Simulation summary

AlB2-type LuSi2, (11-20) surface plane, 4.1 Å thick
functional: PBE
WF: 4.5 eV

NaHg2, slab model of the (10-10) surface, approx. thickness 14 Å, Ag instead of the outermost Hg
functional: PBE
WF: 3.9 eV

TaS2, atomically thin sheet
functional: WC
WF: 6.0 eV

LiZn (Fd-3m), (001) surface plane, 5.9 Å thick
functional: rSCAN
WF: 3.4 eV

Mg2Sn2As3 (R3m), (11-20) surface plane, 6.1 Å thick
functional: PBEsol
WF: 4.2 eV

CuSbS2 (Pmn21), (100) surface plane, 5.8 Å thick
functional: PBEsol
WF: 4.3 eV
lab value: CuSbS2 (Pnma): work function = 4.73 eV (XPS)

CoWP (Pnma), (010) surface plane, 7.5 Å thick
functional: PBE
WF: 4.8 eV

delafossite PdCoO2, (11-20) surface plane, 5.6 Å thick
functional: PBEsol
WF: 4.8 eV
lab value: PdCoO2 (R-3m): work function = 7.8 eV (single crystal, (0001) face, scanning tunnelling microscopy)

CaBGeP (P4/nmm), (100) surface plane, 6.0 Å thick
functional: LDA
WF: 4.3 eV

CaBe2Ge2-type LaNi2As2, (100) surface plane, 8.4 Å thick
functional: PBEsol
WF: 4.0 eV

NbS2 (P-3m1), atomically thin sheet, N = 3 layers
functional: PBE+D2
WF: 5.4 eV

CoSi, slab model of the (001) surface, approx. thickness 9 Å, Fe instead of the outermost Co
functional: PBEsol
WF: 4.5 eV

TiAl2, slab model of the (010) surface, approx. thickness 12 Å, Ir instead of the outermost Al
functional: r2SCAN
WF: 4.2 eV

Sn3STe2 (P-3m1), (10-10) surface, 3.7 Å film
functional: PBEsol
WF: 4.1 eV

hexagonal close-packed Lu, (11-20) surface plane, 7.0 Å thick
functional: PBE
WF: 3.0 eV
lab value: Lu (hcp, P63/mmc): work function = 3.3 eV

Co2Cu2Al (I4/mmm), (001) surface plane, 21.9 Å thick
functional: PBEsol
WF: 4.4 eV